Calculated properties

## PbAu2ZrSe4 (Imm2)
PW91 results
remark: doubtful: it includes the strain energy of another functional's geometry
ΔE_f: -0.41 eV/atom

## Ga2InN3 (Immm)
PBE results
cell volume per atom: 10.9 A^3/atom

## magnesium monosulfide (P6_3mc), +2% isotropic strain within the (0001) plane
r2SCAN results
calculated electronic band gap: 3.87 eV

## cubic perovskite KMnF3 (Pm-3m)
r2SCAN results
bulk modulus K: 73 GPa
measured: bulk modulus = 64.9 GPa (adiabatic)

## ZrSnSe4 (P-4m2)
PET-OMat-S (machine-learned potential) results
lowest q = 0 optical phonon frequency ν_opt (minus sign if imaginary): 46.34 1/cm

## Al2SeS (P3m1), +3% isotropic strain within the (0001) plane
PBE+D3(BJ) results
calculated minimum direct energy gap: 1.750 eV

## alpha-Si3N4 (P31c), -1% biaxial strain in the (11-20) plane
HSE06@PBE results
calculated minimum direct energy gap: 6.082 eV
measured: unstrained Si3N4 (P31c): optical gap = 5.6 eV (powder, diffuse reflectance edge)

## Hf2ZrNbO8 (Amm2), +0.5% isotropic strain within the (010) plane
PBEsol results
cell volume per atom: 10.8 A^3/atom